First-principles data

We ran hybrid DFT (HSE06) on RbKNaP [F-43m] and found that its volume is 28.5 Å³ per atom.

We ran r2SCAN0 on Cs2Pb2O3 [R-3m] and found that its volume is 26.8 Å³ per atom.

We ran DFT (PBEsol) on trigonal NaCuCdS2 [P3m1, trigonal] and found that its volume is 19.7 Å³ per atom.

We ran DFT-LDA on tetragonal InAl4P5 [I-4, tetragonal] and found that its volume is 20.8 Å³ per atom.

When orthorhombic MoWAl4 [Cmmm, orthorhombic] is calculated with vdW-DF3-opt1, the volume is 15.2 Å³ per atom.

We ran HSE03 on triclinic Sn2Ge7Si [P1, triclinic] and found that its volume is 24.9 Å³ per atom.

We ran r2SCAN+rVV10 on Ge2InSbSe5 [R3m] and found that its volume is 25.1 Å³ per atom.

We ran PET-OMat-S (machine-learned potential) on orthorhombic V6Cu3Ag [Amm2, orthorhombic] and found that its volume is 13.5 Å³ per atom.

When tetragonal Sc2AgGa [P4/mmm, tetragonal] is calculated with rev-vdW-DF2, the volume is 19.2 Å³ per atom.

When Ru2CuAl3 [P2/m] is calculated with DFT (PBEsol), the volume is 13.0 Å³ per atom.

When orthorhombic lithium metatitanate (Li2TiO3) [Cmmm, orthorhombic] is calculated with TPSS, the volume is 9.3 Å³ per atom. Measurements on Li2TiO3 (C2/c) find a volume of 8.86 Å³/atom (diffraction).

We ran hybrid DFT (HSE06) on trigonal ZrTi3Sb2P2 [P3m1, trigonal] and found that its volume is 18.4 Å³ per atom.

We ran r2SCAN+rVV10 on PdO2 [P-3m1] and found that its volume is 11.1 Å³ per atom.

When tetragonal In2GaP3 [I-4m2, tetragonal] is calculated with DFT (PBEsol), the volume is 23.5 Å³ per atom.

We ran hybrid DFT (HSE06) on tetragonal LaIrP [I4_1md, tetragonal] and found that its volume is 20.4 Å³ per atom.

When cubic Ge3TaC [Pm-3m, cubic] is calculated with r2SCAN+SOC, the volume is 15.2 Å³ per atom.

We ran MS-PBEl on KNaZrCl6 [I-4] (remark: doubtful: it relaxed to a cell whose proportions differ from the given one's by over 8%) and found that its volume is 32.0 Å³ per atom.

We ran hybrid DFT (HSE06) on tetragonal W2RuNi [P4/mmm, tetragonal] and found that its volume is 13.8 Å³ per atom.

We ran M06-SX on zinc-blende beryllium sulfide (+1% uniaxial deformation along [001]) and found that its volume is 14.3 Å³ per atom.

We ran DFT (r2SCAN) on orthorhombic LaAgPt2In2 [Cccm, orthorhombic] and found that its volume is 21.4 Å³ per atom.

When tetragonal VGaRu2 [P4/mmm, tetragonal] is calculated with r2SCAN-L, the volume is 13.5 Å³ per atom.

When rhombohedral Al5P2AsSb2 [R3m, rhombohedral] is calculated with HISS+SOC, the volume is 24.1 Å³ per atom.

When Li2CdF6 [Fm-3m] is calculated with WC, the volume is 13.2 Å³ per atom.

We ran r2SCAN+rVV10 on trigonal Ti2SSeTe2 [P3m1, trigonal] and found that its volume is 24.3 Å³ per atom.

When Ru4NiPdAl4 [Amm2] (-0.5% uniaxial strain along [001]) is calculated with MACE-MPA-0 (machine-learned potential), the volume is 13.5 Å³ per atom.

We ran HISS on Ru2C [Pnnm] and found that its volume is 10.9 Å³ per atom.

When rhombohedral Zn5SSe4 [R3m, rhombohedral] is calculated with DFT-LDA, the volume is 21.5 Å³ per atom.

When cubic Pd2P [Fm-3m, cubic] is calculated with DFT (PBEsol), the volume is 15.0 Å³ per atom.

We ran r2SCAN+D3(BJ) on orthorhombic InGaGe2O7 [Imma, orthorhombic] and found that its volume is 9.9 Å³ per atom.

We ran DFT (r2SCAN) on tetragonal Au2HgPbTe4 [I-42m, tetragonal] and found that its volume is 34.3 Å³ per atom.

We ran GFN1-xTB (tight binding) on trigonal W4S3Se5 [P3m1, trigonal] (remark: doubtful: it relaxed to a cell whose proportions differ from the given one's by over 8%) and found that its volume is 18.1 Å³ per atom.

When orthorhombic Na4Au2PSb [Amm2, orthorhombic] is calculated with HSE12s, the volume is 24.0 Å³ per atom.